* monoclinic Cl4 Pu1 Sr1 (space group C2/c): r2SCAN+rVV10 formation energy per atom -2.64 eV per atom
* orthorhombic Ca2 Hg1 Te1 (space group Cmcm): DFT (r2SCAN) formation energy per atom -1.18 eV per atom
* rhombohedral Ac1 N3 Zn3 (space group R$\bar{3}$c): hybrid DFT (HSE06) formation energy per atom -0.23 eV per atom
* orthorhombic B2 Lu3 N3 (space group Cmmm): DFT (r2SCAN) formation energy per atom -1.60 eV per atom
* B1 potassium iodide: r2SCAN+rVV10 formation energy per atom -1.69 eV per atom [measured: formation enthalpy = -327.9 kJ/mol (compiled standard enthalpy)]
* orthorhombic F7 La1 Pb1 Sr1 (space group Imm2): DFT (r2SCAN) formation energy per atom -3.80 eV per atom
* CsGeBr3 (space group Cmc21): DFT (r2SCAN) formation energy per atom -1.22 eV per atom
* orthorhombic Cu1 Se5 Ta1 Zr1 (space group Cmc2$_{1}$): r2SCAN+rVV10 formation energy per atom -0.99 eV per atom
* cubic Ge1 Rh2 Zn1 (space group Fm$\bar{3}$m): DFT (r2SCAN) formation energy per atom -0.52 eV per atom
* cubic Cs4 I1 N9 (space group Im$\bar{3}$): DFT-PBEsol formation energy per atom -0.40 eV per atom
* orthorhombic As1 Na1 Pd1 (space group Cmcm): DFT (r2SCAN) formation energy per atom -0.55 eV per atom
* BaIBr (space group Pnma): r2SCAN+rVV10 formation energy per atom -2.37 eV per atom
* Ti$_{2}$GeC MAX phase (space group P6$_{3}$/mmc): DFT (r2SCAN) formation energy per atom -0.89 eV per atom
* orthorhombic Ca4 Mg1 N6 Si2 (space group Fddd): DFT (r2SCAN) formation energy per atom -1.33 eV per atom
* tetragonal Ag3 Ba1 Pd1 (space group I4mm): DFT (r2SCAN) formation energy per atom -0.23 eV per atom
* tetragonal ordered Sr$_{0.5}$Ca$_{0.5}$Pb$_{2}$Sn (space group P4/mmm): DFT (r2SCAN) formation energy per atom -0.40 eV per atom